First-principles data

When a nanosheet of Bi3 S3 Sb1 Te3 (+1% in-plane biaxial strain) is calculated with DFT (PBE), the calculated band-gap energy is 0.73 eV.

We ran DFT (PBE) on Br1 Cl1 Tl2 (P4/mmm, tetragonal) and found that its calculated band-gap energy is 2.06 eV.

When Al1 In2 N4 Y1 (Cm, monoclinic) is calculated with PET-OMat-S (machine-learned potential), the K0 is 126 GPa.

When S3 Se1 Sn2 (Cm, monoclinic) (+1.2% biaxial strain parallel to (100)) is calculated with PBE+D3(BJ) (remark: doubtful), the conduction-band effective mass is 0.34 m₀.

When Ge1 Se1 Sn1 Te1 (Amm2, orthorhombic) is calculated with SevenNet-l3i5 (machine-learned potential), the lowest Γ-point phonon frequency excluding acoustic modes (imaginary reported as negative) is -87.13 cm⁻¹.

When Ge1 Sn2 Te3 (P-3m1, trigonal) is calculated with DFT (PBE) (remark: doubtful: the gap is so narrow that the bands may be crossed or inverted), the calculated band-gap energy is 0.09 eV.

When Co3Al (P-3m1) is calculated with DFT (r2SCAN), the net magnetization is 0.00 μ_B/atom.

When Al3 B8 Mg1 (Pmmm, orthorhombic) (+1.2% biaxial strain parallel to (001)) is calculated with DFT (PBE), the DOS within ~0.4 eV of EF is 0.112 states/eV per atom, the total energy per atom referenced to zero strain is 3.559 meV atom⁻¹ and the mean biaxial stress (tension positive) is 5.399 GPa.

When Li2 O6 Sb1 Ta1 (R3, rhombohedral) is calculated with PET-OMat-S (machine-learned potential), the lowest Γ-point phonon frequency excluding acoustic modes (imaginary reported as negative) is 151.4 cm⁻¹.

We ran DFT (PBE) on a nanosheet of Ag1 Bi1 P2 Se6 (+1.5% in-plane biaxial strain) and found that its mean nearest-neighbour (NN) spacing is 2.362 Å, its thickness between the outermost atoms is 3.562 Å, its d_min(Se–first shell) is 2.214 Å and its maximum first-shell bond length around selenium is 2.217 Å.

Experimentally, HfO2 (phase not stated) has a band gap of 5.5 eV (approximate). When HfO2 (Pca21) is calculated with DFT (PBEsol), the calculated band-gap energy is 4.33 eV.

When unstrained TlBr (BCC, Pm-3m) is measured, the static permittivity is 29.8 (300 K). We ran DFT (PBEsol) on thallium bromide (TlBr) (Pm-3m, cubic) (at the lattice parameters of TlCl) (remark: doubtful) and found that its ε(0) is 24.9.

We ran DFT (PBE) on BiGaO3 (I4/mcm) (on the lattice of BiAlO3) (remark: doubtful) and found that its orientationally averaged effective hole mass (harmonic average) is 1.571 m₀.

Experimentally, unstrained Cs3Bi2Br9 (P-3m1) has a density of 4.65 g/cm³. Experimentally, unstrained Cs3Bi2Br9 (layered vacancy-ordered perovskite, P-3m1) has a = 7.967, c = 9.842 Å (300 K, powder XRD). We ran DFT (PBEsol) on Cs3Bi2Br9 (P-3m1) (+1.5% uniaxial strain along [1-100]) and found that its lattice parameter a is 7.994 Å, its c-axis lattice parameter is 9.770 Å, its ρ is 4.761 g/cm3, its mean nearest-neighbour (NN) spacing is 3.031 Å and its mean transverse normal strain is -0.387 %.

When Ge3 Mn1 Te4 (Cmmm, orthorhombic) is calculated with DFT (PBE), the maximum spin magnetic moment on a single atom is 4.176 μ_B.

We ran DFT (PBEsol) on Mo1 Si1 Sn1 (P3_212, trigonal) ((0001) plane strained biaxially by -3%, remaining dimensions unchanged) and found that its mean nearest-neighbour (NN) spacing is 2.687 Å, its d_min(Mo–first shell) is 2.674 Å and its maximum first-shell bond length around molybdenum is 2.797 Å.

When S4 Ti1 Zr1 (P3m1, trigonal) (-1.5% uniaxial strain parallel to [11-20]) is calculated with PBE+D3(BJ), the cell volume per atom is 20.2 Å³/atom.

We ran HSE06@PBE on As1 P1 Sn1 Zn1 (I2_12_12_1, orthorhombic) (+1% biaxial strain parallel to (001)) and found that its calculated lowest direct band-gap energy E_dir is 0.790 eV.

We ran DFT (r2SCAN) on Sn3SiGe4 (P3m1) (-1.5% biaxial strain in the (11-20) plane) (remark: without LO-TO splitting) and found that its ω_max(Γ) is 377 cm⁻¹.

We ran hybrid DFT (HSE06) on S4 Sn1 Ti1 (I-4m2, tetragonal) (at a pressure of 3 GPa) and found that its calculated lowest direct band-gap energy E_dir is 1.302 eV.

We ran DFT (PBEsol) on potassium disilicate (K2Si2O5) (I4_1/a, tetragonal) and found that its calculated lowest direct band-gap energy E_dir is 4.498 eV.

When Co3 Ni1 Si8 (Pm-3m, cubic) (+1.6% uniaxial strain parallel to [001]) is calculated with DFT (PBEsol), the calculated band-gap energy is 0.00 eV.

When fluorite-type cobalt disilicide (at a pressure of 4 GPa) is calculated with DFT (PBE), the DOS within ~0.2 eV of EF is 0.332 states/eV per atom and the Fermi velocity averaged over the Fermi surface is 7.611 10⁵ m/s.

We ran DFT (r2SCAN) on I6 Li1 Rb2 Sb1 (Fm-3m, cubic) and found that its ρ is 4.149 g/cm3, its mean nearest-neighbour (NN) spacing is 3.217 Å, its lattice parameter a is 11.93 Å and its average nearest-neighbor distance at the 12-coordinate Rb site is 4.219 Å.

We ran PBE+D3(BJ) on CuAlH4 (Cmmm) and found that its cell volume per atom is 7.9 Å³/atom.

In the lab, CdTe (F-43m) shows a shear modulus of 13.9 GPa (polycrystal). In the lab, CdTe (zincblende, F-43m) shows a Young's modulus of 37 GPa. We ran PET-OMAD-S+D3(BJ) (machine-learned potential) on wurtzite CdTe (P63mc) and found that its Voigt–Reuss–Hill shear modulus is 12.50 GPa, its Young's modulus E in the Hill approximation is 34.30 GPa, its elastic stiffness constant C11 is 61.28 GPa, its elastic stiffness constant C12 is 38.91 GPa, its elastic stiffness constant C13 is 32.30 GPa and its elastic stiffness constant C33 is 72.79 GPa.

When smithsonite (zinc carbonate) is calculated with GW (G0W0 from PBE), the calculated lowest direct band-gap energy E_dir is 6.823 eV.

We ran DFT (PBE) on C2 N2 Nb3 Ta1 (Cm, monoclinic) (remark: doubtful: it includes the strain energy of another functional's geometry) and found that its formation energy per atom is -0.73 eV per atom.

When Al3 Ga1 O6 (R3, rhombohedral) is calculated with DFT (LDA), the cell volume per atom is 8.6 Å³/atom.

When C1 N3 Zr4 (Pm-3m, cubic) (-4.5% biaxial strain parallel to (001)) is calculated with DFT (PBEsol), the calculated band-gap energy is 0.00 eV.

We ran MS2 on Cr3 Ge1 O8 (Pmmm, orthorhombic) (at the lattice parameters of Cr3SiO8) and found that its DOS within ~0.4 eV of EF is 0.219 states/eV per atom, its near-EF spin polarization is 99.93 % and its maximum spin magnetic moment on a single atom is 2.182 μ_B.

When rhombohedral BaTiO3 (R3m) is calculated with DFT (PBE), the lowest Γ-point phonon frequency excluding acoustic modes (imaginary reported as negative) is 153.0 cm⁻¹.